First-principles data

Calculations on HfNb2CN2 in I4mm, #107 with r²SCAN+D3(BJ)+SOC yield a formation energy from the elements of -1.32 eV/atom.
With r²SCAN+D3(BJ), we obtain for RbLiHgTe in F-43m a formation energy from the elements of -0.70 eV/atom.
Calculations on Rb2K3AgO2Te in Pmm2, #25 with SCAN+rVV10 yield a formation energy from the elements of -1.16 eV/atom.
Measurements on Ti2Ag (I4/mmm) find a formation enthalpy of -6.901 kJ/mol (powder, direct synthesis calorimetry). With PET-OMat-S (machine-learned potential), we obtain for Ti2Ag in I4/mmm, #139 a formation energy from the elements of -0.08 eV/atom.
With vdW-DF2, we obtain for NaSr2RbCl6 in R3, #146 a formation energy from the elements of -2.55 eV/atom.
With DFT-r2SCAN, we obtain for Y3Ag2 in Cmmm a formation energy from the elements of -0.21 eV/atom.
Calculations on TiZn2Al in P4/mmm, #123 with PET-OMAD-S (machine-learned potential) yield a formation energy from the elements of -0.34 eV/atom.
Calculations on KLi5H4At2 in C222, #21 with PET-MAD-S 1.6 (machine-learned potential) yield a formation energy from the elements of -0.60 eV/atom.
Calculations on Ga3AlP2Sb2 in Cmm2 with DFT-PBEsol yield a formation energy from the elements of -0.21 eV/atom.
Calculations on Ti2Al3Ag3 in Pm with LAK (remark: doubtful: it includes the strain energy of another functional's geometry) yield a formation energy from the elements of -0.03 eV/atom.
Calculations on PtAuZn in I4mm, #107 with RPA@r²SCAN yield a formation energy from the elements of -0.32 eV/atom.
In experiments on CoSi (FeSi type, P213), the formation enthalpy is -24 kcal/mol. With AM05, we obtain for CoSi (cobalt monosilicide) in P63/mmc, #194 (remark: doubtful: it includes the strain energy of another functional's geometry) a formation energy from the elements of -0.44 eV/atom.
With PBEsol+D3(BJ), we obtain for PbCd4Se5 in Imm2, #44 a formation energy from the elements of -0.42 eV/atom.
With BLYP, we obtain for Ti6Nb2MoNi3 in Cmmm, #65 (remark: doubtful: it includes the strain energy of another functional's geometry) a formation energy from the elements of -0.21 eV/atom.
With r²SCAN+D3(BJ), we obtain for WSSe in P3m1, #156 a formation energy from the elements of -0.80 eV/atom.
Calculations on Mg4AsSe2Cl in I4/mmm with r²SCAN+rVV10 yield a formation energy from the elements of -1.34 eV/atom.